Calculations on K2HgSnPo4 (I-42m) with r2SCAN+rVV10 shifted to the HSE06 gap yield a long-wavelength refractive index of 3.37, a high-frequency dielectric constant of 11.4, a refractive index n (λ = 589 nm) of 4.06, a double refraction at long wavelengths of 0.564, a 589 nm birefringence of 1.765 and a direct optical absorption onset E_onset at 1 μm⁻¹ of 0.99 eV.
With r2SCAN shifted to the HSE06 gap with spin–orbit coupling, we obtain for tungsten diselenide (WSe2) (P-6m2) a long-wavelength refractive index of 3.43, a high-frequency dielectric constant of 11.8, a refractive index n (λ = 589 nm) of 4.06, a double refraction at long wavelengths of 0.702, a 589 nm birefringence of 1.232 and a direct optical absorption onset E_onset at 1 μm⁻¹ of 1.69 eV. In the lab, WSe2 (P63/mmc) shows a refractive index of 4.5 (at 589 nm, only one index listed). In the lab, WSe2 (layered, uniaxial, P63/mmc) shows a size of the birefringence of 1.34 (at 1550 nm, optically negative, spectroscopic ellipsometry).